Simulation summary

At the rev-vdW-DF2 level, dinickel silicide (Pnma) shows a rigidity modulus μ of the isotropic aggregate of 61.0 GPa, a Young's modulus (isotropic average) of 166 GPa, an orientation-averaged Poisson's ratio of 0.359, an elastic modulus C11 of 219 GPa, an elastic modulus C12 of 155 GPa and an elastic modulus C13 of 148 GPa. Experiment gives it a Young's modulus of 160.88 GPa.
According to r2SCAN+D4, Mg3SrSiN4 (I41/a) has an average volume per atom of 12 Å³ per atom. Measurements on it find a volume of 12.40 Å³/atom (293 K, diffraction).
According to r2SCAN-L, 3C-silicon carbide has a TO phonon wavenumber at the Brillouin zone centre of 787 1/cm. Experiment gives it a zone-centre TO phonon of 796 cm⁻¹ (cubic).
According to B3LYP, Li2Mo2O11Se2 (Pmn21) (at the r²SCAN equilibrium geometry) has a computed band gap of 4.0 eV.
According to r2SCAN, KSb (P21/c) has an average volume per atom of 39 Å³ per atom. As measured, KSb (P21/c) has a volume of 37.39 Å³/atom (diffraction).
According to BLYP, spinel tricobalt tetrasulfide has a local spin moment on Co of 1.44 Bohr magnetons.
According to vdW-DF-cx, NaClO3 (P213) has a lattice parameter a of 6.617 Å. Experimentally, it has a = 6.568 Å (298 K).
According to r2SCAN-L, WCl4 (C2/m) has a local spin moment on W of 0.00 Bohr magnetons.
According to r2SCAN+D3, chalcopyrite zinc silicon arsenide has a lattice parameter a of 5.575 Å and a c-axis length of 10.871 Å. Experimentally, it has a = 5.61, c = 10.88 Å (chalcopyrite, 298 K).
According to BLYP, YCsTe3O8 (R-3) has an average volume per atom of 19 Å³ per atom. Experimentally, YCsTe3O8 (R-3) has a volume of 17.48 Å³/atom (298 K, diffraction).
According to HSE06+D3, calcite-type magnesium carbonate has a static dielectric constant ε0 of 6. When MgCO3 (R-3c) is measured, the static permittivity is 8.1 (291 K, at 0.2 MHz).
According to optB86b-vdW, C15 V2Hf has a magnetic moment per atom of 0.0 μB/atom.